Calculated properties

La3Lu2Al3O12 (Ia-3d) was studied in DFT-HSE06, where its calculated minimum direct energy gap equals 5.07 eV, its ρ_calc equals 6.44 g/cm³ and its energy relative to the most stable decomposition products equals 21 meV per atom.
BC35N2 (Cm) was studied in r2SCAN+rVV10, where its cell volume per atom equals 8.8 Å³/atom.
Within r2SCAN+rVV10, the (100) LaReO4F2 surface (P21/c) is found to have a valence band maximum below the vacuum level of 9.33 eV.
Within r2SCAN+rVV10, K10Cd5OTe9 (C2/m) is found to have a ρ_calc of 3.96 g/cm³, an energy relative to the most stable decomposition products of 43 meV per atom and an E_coh per atom of 2.68 eV/atom.
Within DFT-r2SCAN, the (031) Ba6NiBi2 surface (Amm2) is found to have an E_surf of 0.35 J/m^2.
Within r2SCAN+rVV10, D022 VAl3 (I4/mmm) is found to have a net spin moment of 0.00 μB/atom.
Within r2SCAN+rVV10, Ca2MgSn2S5 (R-3m) is found to have a net spin moment of 0.00 μB/atom.
Within DFT-HSE06, SiTe3O8 (Ia-3) is found to have a cell volume per atom of 13.2 Å³/atom.
Within r2SCAN+rVV10, CaPt(CN)4 (I4/m) is found to have a ρ_calc of 3.05 g/cm³, an energy relative to the most stable decomposition products of 269 meV per atom and an E_coh per atom of 6.00 eV/atom.
ScCo8Ru8InAl14 (P-4m2) was studied in DFT-r2SCAN, where its cell volume per atom equals 12.8 Å³/atom.
titanium monoaluminide (C2/m) was studied in DFT-r2SCAN (remark: the magnetic order is undecided), where its largest atom-resolved magnetic moment equals 0.47 μB, its magnetic polarization J equals 0.00 T, its magnitude of the spin polarisation P at the Fermi energy equals 0.00 % and its lowest energy among non-FM spin configurations, referenced to FM equals -1 meV per magnetic atom.
Within DFT-HSE06, ordered Li2Hg0.5Cd0.5SnS4 (P-42m) is found to have a calculated energy gap of 2.72 eV.
the (10-12) barium metastannate surface (P63/mmc) was studied in DFT-r2SCAN (remark: may be polar), where its E_surf equals 1.45 J/m^2.
Within DFT-r2SCAN, Li2Ga2TiGeO8 (P212121) is found to have a cell volume per atom of 9.9 Å³/atom.
AuTi2Ta(PO4)6 (R3) was studied in r2SCANh, where its calculated minimum direct energy gap equals 2.62 eV, its calculated energy gap including spin-orbit interaction equals 2.66 eV, its ρ_calc equals 3.89 g/cm³ and its energy relative to the most stable decomposition products equals 70 meV per atom.
SrLaYScO5Cl (P4/nmm) was studied in r2SCAN+rVV10, where its E_form equals -3.61 eV/atom.
the (130) ordered SbTe0.5Se2.5 surface (Cmcm) was studied in RPBE (remark: relaxed again to a b axis 17% longer than its try's), where its E_ads of OH (RPBE) equals 1.00 eV.
Within DFT-r2SCAN, the (0001) surface of Ir2Sn2Sb (P63/mmc) is found to have a work function Φ of 3.95 eV.
the (100) KAg2VS4 surface (I-42m) was studied in DFT-r2SCAN, where its valence band maximum below the vacuum level equals 5.28 eV.
Se8S (C2) was studied in r2SCAN+rVV10, where its ρ_calc equals 4.60 g/cm³, its energy relative to the most stable decomposition products equals 8 meV per atom and its E_coh per atom equals 2.74 eV/atom.
Within DFT-r2SCAN, KHf2Ti3C4O2 (P-3m1) is found to have a fractional area of the dominant set of symmetry-equivalent faces on the Wulff polyhedron of 53 %, a particle elongation (Gibbs–Wulff construction) of 1, a sphericity of the Wulff shape of 0.70 and a formation energy E_f of 5 nm NPs of -1.490 eV/atom.
Within DFT-r2SCAN, Pd18P23S13 (P1) is found to have an E_form of -0.47 eV/atom.
actinium(III) iodide (P63/mmc) was studied in DD-RSH-CAM with spin-orbit coupling, where its calculated energy gap equals 4.12 eV.
As measured, UAl3 (Pm-3m) has a formation enthalpy of -108.4 kJ/mol, or -0.2808 eV/atom (298 K, adiabatic calorimetry). uranium trialuminide (Pm-3m) (nonmagnetic calculation) was studied in DFT-r2SCAN, where its E_form equals -0.08 eV/atom.